DFT results

* MgS2(100) surface [Pa-3, #205]: r2SCAN meta-GGA surface energy σ 0.5 J/m^2
* LiCa2Mg12Ni4AlO20 [P-1]: r2SCAN+U+rVV10, without spin-orbit coupling, at 300 K electron effective mass for density of states calculations 3.70 mₑ, m*_DOS,h 4.14 mₑ
* CdCu2SiS4 [I-42m, #121]: r2SCAN+rVV10 mean atomic volume 19 Å³ per atom; vs observed: CdCu2SiS4 (Pmn21): volume 19.24 Å³/atom (diffraction)
* Al2RhLi(111) surface [Fm-3m, #225]: r2SCAN+rVV10 surface energy σ 1.6 J/m^2